First-principles data

Calculations on ZnPt3O7 (space group R-3) (temperature: 300) with DFT (r2SCAN) yield a c-axis phonon thermal conductivity κph at T = 300 K (Boltzmann transport equation, r²SCAN meta-GGA) of 7.78 W/m·K.
Calculations on MgBe2Te3 (space group Cc) with r²SCAN+rVV10 yield an a-axis lattice thermal conductivity at 300 K (r2SCAN, phonon BTE) of 16.02 W/m·K, a lattice thermal cond. κ_latt ∥ b (T = 300 K, r2SCAN, Boltzmann eq.) of 14.66 W/m·K, a c-axis phonon thermal conductivity κph at T = 300 K (Boltzmann transport equation, r²SCAN meta-GGA) of 15.77 W/m·K, a Λ50 at 300 K (phonon BTE, r2SCAN) of 127.9 nm, a direction-averaged phonon thermal conductivity of the isotopically pure crystal at 300 K from the Boltzmann transport equation with r2SCAN of 17.57 W/m·K and a four-phonon contribution to the total scattering rate of heat-carrying phonons at 300 K (BTE, r2SCAN) of 10.0 %.
In experiments on ZnSe (F-43m), the thermal conductivity is 18 W/(m K) (cubic, single crystal). With DFT (r2SCAN), we obtain for zinc-blende ZnSe (temperature: 300) a c-axis phonon thermal conductivity κph at T = 300 K (Boltzmann transport equation, r²SCAN meta-GGA) of 19.69 W/m·K.
Calculations on Cd4SeS3 (space group P-4m2) (wavelength: 405, thickness: 500, diameter: 20, bias: 1.2, gap: HSE06, bands: semilocal) with HSE06, with r²SCAN's spin-orbit correction yield a calculated photodiode band gap of 1.85 eV.
As measured, Ag1 In2 (I4/mcm) has a volume of 22.17 Å³/atom (diffraction). Calculations on Ag1 In2 (space group Cmce) (nonmagnetic calculation) with DFT (r2SCAN) yield a volume of 23 Å3/atom.
Calculations on Al1 Dy2 Sc1 Se5 Te1 (space group Cm) with r²SCAN+D4 (remark: 4f levels left out) yield a calculated band gap Eg of 0.4 eV.
With DD-r²SCANH with spin-orbit coupling, we obtain for F5 Ga1 Hg1 (space group C2/c) a difference between the lowest direct and fundamental band gaps (E_dir − Eg) in DD-r2SCANH of 0.02 eV.
With DFT (r2SCAN), we obtain for ordered Na0.5Li0.5Au2 (space group F-43m) a magnetic moment of 0.0 μ_B/atom.
Calculations on the (110) surface of RhSi2 (space group Fm-3m) with DFT (r2SCAN) yield a specific surface energy of 1.4 J m⁻².
With DFT (r2SCAN), we obtain for Be1 La2 O4 (space group P21/c) a bulk modulus B of 124 GPa.
Calculations on the (10-10) face of Ba1 Be1 Si1 (space group P63/mmc) with DFT (r2SCAN) yield a vacuum work function of 3.2 eV.
With DFT (r2SCAN), we obtain for the (0001) face of Bi1 La1 O3 (space group R-3) a specific surface energy of 0.2 J m⁻².
Calculations on scheelite-type RbTcO4 (temperature: 900, bands: hse06, carriers: electrons, doping: 19) with AMSET without the carriers' screening of phonons (r²SCAN's bands fitted to HSE06's, with spin-orbit coupling) yield a Seebeck coefficient calculated with AMSET at 900 K and an electron concentration of 10¹⁹ cm⁻³ of -604 μV/K, a maximum n-type power factor at 900 K (AMSET) of 0.5 μW/(cm K²), an n-type PF_max at 900 K (AMSET, best axis) of 0.7 μW/(cm K²), a thermoelectric power factor (PF) anisotropy ratio, best/worst axis, with electron doping optimised for the best axis (AMSET, T = 900 K) of 4.9 and a zT_max (n-type, 900 K, assumed κ_lat) of 0.05.
With DFT (r2SCAN), we obtain for Ta4CN3 (space group Pm-3m) a magnetic moment of 0.0 μ_B/atom.
With Boltzmann equation in PET-MAD, on a structure that the potential relaxed and DFT didn't, we obtain for ordered BeSe0.8S0.2 (space group I-4m2) (temperature: 300) a Tr(κL)/3 at 300 K (BTE, ML interatomic potential) of 65.90 W/m·K, a BTE-calculated κ_latt in the direction of easiest heat flow at 300 K (ML interatomic potential) of 75.68 W/m·K, a MLIP-BTE phonon thermal conductivity at 300 K, minimised over all directions of 46.33 W/m·K, a highest-to-lowest directional ratio of lattice thermal conductivity κl at 300 K obtained by solving the BTE with a machine learning potential (MLP) of 1.63, a MLIP-BTE average κ_lat at 300 K with no isotope scattering of 103.71 W/m·K and a MLIP-predicted mean relative line width of the phonon modes at 300 K from the Peierls-Boltzmann equation of 0.22 %.
With r²SCAN+D4, we obtain for Zr2CCl2 (space group P-3m1) a G-modulus of 28 GPa and a tensile modulus of 71 GPa.